Computed values

We ran PBEsol+U+D3(BJ) on Ga2ZnSiO6 in P-3m1, trigonal (using the ZnGa2GeO6 cell parameters) and found that its calculated band gap is 0.66 eV. When AgCNS in C2/c, monoclinic (strained +3% in shear between [010] and [100]) is calculated with HSE06, the calculated band gap is 3.56 eV. In the lab, AgCNS (C2/c) shows a band gap of 3.4 eV (powder, nanostructure, diffuse reflectance). We ran SevenNet-l3i5 (machine-learned potential) on Ti6O in P-31m, trigonal (+1% isotropic strain within the (11-20) plane) and found that its lowest optical phonon at the zone centre (negative if imaginary) is 128.0 cm⁻¹. When AlInCu2Se3S in P1, triclinic is calculated with HSE06, the highest zone-centre vibration of the computed cell is 407.3 cm⁻¹ and the energy of mixing from Cu2InAlS4 and Cu2InAlSe4 in the I-4 structure is 3.555 meV/atom. We ran PET-MAD-S 1.6 (machine-learned potential) on NbVW in P-3m1 and found that its energy of formation is -0.04 eV/atom. When Zn2FePd3 in P4/mmm, tetragonal is calculated with MS-B86bl, the net moment is 0.60 μB/atom. When Rh2ScCa in P4/mmm, tetragonal (using the CaYRh2 cell parameters) is calculated with r2SCAN+SOC (remark: doubtful), the density of states within about 0.2 eV of the Fermi level is 0.438 states/eV per atom and the mean Fermi velocity is 5.821 10⁵ m/s. When CdMg3Te3S in R3m, rhombohedral is calculated with vdW-DF3-opt2, the hole mass (harmonic mean over directions) is 0.376 m_e, the highest zone-centre vibration of the computed cell is 296.8 cm⁻¹ and the energy of mixing from Mg3CdTe4 and Mg3CdS4 in the P-43m structure is 28.78 meV/atom. We ran SG4 on GaRh2Zr in Immm, orthorhombic and found that its calculated band gap is 0.00 eV. When AlPtV in F-43m, cubic is calculated with RPA@r2SCAN, the energy of formation is -0.57 eV/atom. When Li2RbCsSe2 in P4mm, tetragonal is calculated with PBEsol (remark: without LO-TO splitting), the top optical phonon is 352 cm-1. We ran r2SCAN on ZnMg3O4 in Cmmm, orthorhombic ((001) in-plane biaxial strain of +2%, no out-of-plane cell relaxation) and found that its energy relative to the unstrained cell is 9.340 meV/atom and its mean in-plane stress, positive in tension is 7.939 GPa. We ran r2SCAN on MgNbTi2 in P4/mmm, tetragonal and found that its density is 4.747 g/cm³, its mean distance to the nearest neighbour is 2.833 Å, its lattice constant a is 3.317 Å, its lattice constant c is 6.770 Å and its mean distance from the Mg site to its 14 nearest neighbours is 3.161 Å. When Cu2ZnIn2Se3S2 in Cm is calculated with SevenNet-0 (machine-learned potential), the shear modulus (Hill average) is 17.74 GPa, the Young's modulus (Hill average) is 47.86 GPa, the highest zone-centre vibration of the computed cell is 277.1 cm⁻¹, the energy of mixing from Cu2ZnIn2S5 and Cu2ZnIn2Se5 in the Cm structure is 2.185 meV/atom, the Poisson's ratio (Hill average) is 0.349 and the longitudinal speed of sound in a polycrystal is 3.873 km/s. When YMg2Sr in P4/mmm, tetragonal is calculated with PBEsol, the energy of formation is -0.06 eV/atom. When Zr2Hf2CoIrSi4 in C222 is calculated with PBEsol, the net moment is 0.11 μB/atom. We ran r2SCAN on GaInZn4O7 in P6_3/mmc, hexagonal (-1.2% isotropic strain within the (11-20) plane) and found that its static permittivity is 10.1. We ran PBEsol on TiZrGe in Pmm2 and found that its energy of formation is -0.66 eV/atom. We ran r2SCAN on SnLaZn in I4/mmm, tetragonal and found that its density is 6.758 g/cm³, its mean distance to the nearest neighbour is 3.063 Å, its lattice constant a is 4.499 Å, its lattice constant c is 15.68 Å and its mean distance from the Zn site to its 12 nearest neighbours is 3.166 Å. When Au4Cr in I4/m, tetragonal is calculated with HISS (remark: not the ground state), the net moment is 0.89 μB/atom. When MgSbS2I in C2/m, monoclinic is calculated with r2SCAN, the energy of formation is -0.92 eV/atom. When CdInIr2 in P4/mmm, tetragonal is calculated with HSE06, the volume is 16.5 Å³/atom. When SnAg4Co in C2/m, monoclinic is calculated with PBEsol, the lowest optical phonon at the zone centre (negative if imaginary) is 61.12 cm⁻¹. We ran PBEsol on BaLiP in P4/nmm, tetragonal and found that its shear modulus (Hill average) is 24.09 GPa, its Young's modulus (Hill average) is 60.08 GPa, its elastic constant C11 is 78.80 GPa, its elastic constant C12 is 15.14 GPa, its elastic constant C13 is 27.35 GPa and its elastic constant C33 is 59.32 GPa. When Li2Ca2SbBi in P-6m2, hexagonal is calculated with PBEsol, the bulk modulus is 37 GPa. When Ru2NiAl3 in P-3m1 (+4.5% biaxial strain in the (0001) plane) is calculated with r2SCAN, the density of states within about 0.2 eV of the Fermi level is 0.235 states/eV per atom, the energy relative to the unstrained cell is 64.42 meV/atom and the mean in-plane stress, positive in tension is 16.74 GPa. When Ca2Au3Si in Pmm2 is calculated with PBEsol, the lowest optical phonon at the zone centre (negative if imaginary) is 54.95 cm⁻¹. When AlCsSeS in Ama2, orthorhombic (+1% [001] uniaxial strain) is calculated with HSE06, the calculated smallest direct gap is 3.952 eV. When double antiperovskite Li6OSI2 is calculated with r2SCAN, the energy of formation is -1.61 eV/atom. When Ga2BP3 in I-4m2, tetragonal (using the Al2BP3 cell parameters) is calculated with LDA, the hole mass (harmonic mean over directions) is 0.231 m_e. When ZnLa2O4 in I4/mmm, tetragonal is calculated with HSE06, the volume is 14.6 Å³/atom. When TaS2H in R3m, rhombohedral is calculated with MS-PBEl (remark: doubtful), the mean electron mass is 0.64 m_e.